Computed values

Q: What does GGA-PBE give for PbSi3C2Ge2 in P3m1?
A: The V/N is 16.6 Å³ per atom.

Q: What does GGA-PBEsol give for NaBa4Bi3O in I4/mcm (+1% uniaxial strain along [001])?
A: The V/N is 35.8 Å³ per atom.

Q: What does GGA-PBEsol give for dhcp Al?
A: The average DOS within approximately ±0.2 eV of the Fermi level is 0.404 states/eV per atom.

Q: What does GGA-PBEsol give for Mn in Fm-3m?
A: The density of states at the Fermi energy is 1.466 states/eV per atom, the average electron speed at the Fermi level is 4.117 10⁵ m/s and the E − E(P4132) is 28.39 meV per atom.

Task: estimate the LDA result for Ge$_{3}$Si in #156 (-1% uniaxial strain along [0001]) (remark: without LO-TO splitting).
Answer: ω$_{max}$(Γ) 406 cm-1

Task: estimate the GGA-PBE result for BrIK$_{6}$O$_{2}$ in #123.
Answer: conduction-band effective mass 0.33 m_0

Q: What does SevenNet-0 (machine-learned potential) give for NbRu$_{2}$Ti in #225?
A: The V/N is 15.4 Å³ per atom.

Task: estimate the PET-OMat-S (machine-learned potential) result for H$_{2}$Ti in #225 (on the lattice of ZrH2).
Answer: bulk modulus 47 GPa
In the lab, H2Ti (I4/mmm) shows a bulk modulus of 142 GPa (powder, synchrotron X-ray diffraction to 90 GPa).

Task: estimate the PBE+D3(BJ) result for Bi$_{2}$Se$_{3}$ in #62 (-1.6% biaxial strain in the (010) plane).
Answer: V/N 26.9 Å³ per atom
As measured, unstrained Bi2Se3 (Pnma) has a volume of 28.11 Å³/atom (diffraction).

Q: What does rev-vdW-DF2 give for AlN in #194?
A: The D$_{calc}$ is 2.204 g/cm^3, the average distance from each atom to its closest neighbor is 1.807 Å, the unit-cell parameter a is 3.131 Å, the unit-cell parameter c is 7.278 Å and the mean distance between the aluminum site and the 3 closest atoms is 1.807 Å.
Measurements on AlN (graphite-like (g-AlN), P63/mmc) find a = 3.08 Å (film, few-monolayer epitaxial layer on nitrided Si(111)). Measurements on AlN (hexagonal, P63mc) find a density of 3.25 g/cm³ (293 K).

Task: estimate the vdW-DF-cx result for Ge$_{3}$MgO$_{6}$Zn$_{2}$ in #156 (remark: doubtful).
Answer: hole effective mass m$_{h}$* harmonically averaged over directions 6.748 m_0

Q: What does MACE-MPA-0+D3(BJ) (machine-learned potential) give for Al$_{5}$InP$_{6}$ in #157?
A: The polycrystalline shear modulus in the Voigt-Reuss-Hill approximation is 39.93 GPa, the VRH Young's modulus is 104.8 GPa, the C11 is 148.6 GPa, the C12 is 73.88 GPa, the C13 is 52.88 GPa and the C33 is 178.5 GPa.

Q: What does PET-OMat-S (machine-learned potential) give for OP$_{2}$V$_{4}$ in #187?
A: The V/N is 14.5 Å³ per atom.

Task: estimate the PET-OMat-S (machine-learned potential) result for Ga2TeS in R-3m.
Answer: C11 66.81 GPa, C12 42.20 GPa, C13 43.69 GPa, C33 68.88 GPa and C44 9.94 GPa

Q: What does PET-OMat-S (machine-learned potential) give for O$_{2}$Zr in #137 (-1.5% uniaxial strain along [001]) (remark: without LO-TO splitting)?
A: The ω$_{max}$(Γ) is 632 cm-1.
In experiments on unstrained O2Zr (tetragonal, P42/nmc), the highest zone-centre phonon is 648 cm⁻¹ (powder, Raman spectroscopy).

Q: What does r²SCAN give for MgS$_{6}$Se$_{2}$Zn$_{7}$ in #156 (+3% biaxial strain in the (0001) plane, other dimensions held)?
A: The hole effective mass m$_{h}$* harmonically averaged over directions is 0.463 m_0, the E(ε) − E(0) is 18.20 meV per atom and the ⟨σ$_{∥}$⟩ (tension positive) is 4.536 GPa.

Task: estimate the GGA-PBEsol result for anti-CdCl2-type Cs$_{2}$O.
Answer: theoretical E$_{g}$ (direct) 1.492 eV
In experiments on it, the smallest direct gap is 2.2 eV (powder, 4.2 K, optical absorption).

Task: estimate the GW (G₀W₀@LDA) result for zinc blende BeS in #216 (-3% uniaxial strain along [001]).
Answer: theoretical bandgap energy 4.24 eV
In experiments on unstrained BeS (F-43m), the band gap is 5.5 eV.

Task: estimate the MACE-MPA-0 (machine-learned potential) result for wurtzite AlSb in #186 (-1.2% biaxial strain in the (0001) plane).
Answer: E(ε) − E(0) 2.864 meV per atom and ⟨σ$_{∥}$⟩ (tension positive) -1.295 GPa

Task: estimate the PET-OMat-S (machine-learned potential) result for CoCuGa$_{6}$ in #187.
Answer: lowest zone-centre optic mode frequency (negative when imaginary) -32.43 cm-1

Task: estimate the GGA-PBEsol result for MgCuH3F in Amm2.
Answer: lowest zone-centre optic mode frequency (negative when imaginary) 99.78 cm-1

Task: estimate the GFN1-xTB (tight binding) result for TiMoS4 in P-6m2 (+3% biaxial strain in the (0001) plane) (remark: doubtful: it relaxed to a cell whose proportions differ from the given one's by over 8%).
Answer: E(ε) − E(0) 17.62 meV per atom and ⟨σ$_{∥}$⟩ (tension positive) 4.811 GPa

Task: estimate the SevenNet-0 (machine-learned potential) result for AuCK$_{5}$S in #160.
Answer: C11 18.33 GPa, C12 8.94 GPa, C13 0.07 GPa, C33 0.80 GPa and C44 0.01 GPa

Q: What does GGA-PBEsol give for Mg$_{3}$SeTe$_{2}$ in #156?
A: The formation enthalpy is -0.94 eV per atom.

Task: estimate the r2SCAN+rVV10 result for O$_{5}$Ta$_{2}$ in #25.
Answer: hole effective mass m$_{h}$* harmonically averaged over directions 1.800 m_0

Task: estimate the GGA-PBEsol result for AlFe in #221 (-0.8% biaxial strain in the (001) plane).
Answer: magnetization M 0.36 μB per atom

Q: What does revPBE+D3(BJ) give for tetragonal BaF$_{4}$Sn (+1% uniaxial strain along [110])?
A: The theoretical E$_{g}$ (direct) is 3.579 eV.

Q: What does PET-MAD-S 1.6 (machine-learned potential) give for HgSSeZn in #156 (+1.6% biaxial strain in the (0001) plane)?
A: The lowest zone-centre optic mode frequency (negative when imaginary) is 19.83 cm-1.

Q: What does GGA-PBEsol give for Fe$_{2}$PtRu in #123 (-0.5% biaxial strain in the (001) plane)?
A: The (001) out-of-plane strain is 0.573 %.

Task: estimate the GGA-PBE result for Al$_{5}$CuRu$_{2}$ in #25.
Answer: average DOS within approximately ±0.2 eV of the Fermi level 0.301 states/eV per atom

Q: What does WC give for AlB2-type B$_{2}$Zr?
A: The theoretical bandgap energy is 0.00 eV.

Task: estimate the LAK result for wurtzite AsGa.
Answer: theoretical E$_{g}$ (direct) 1.026 eV
As measured, AsGa (F-43m) has a band gap of 1.42 eV (298 K, direct).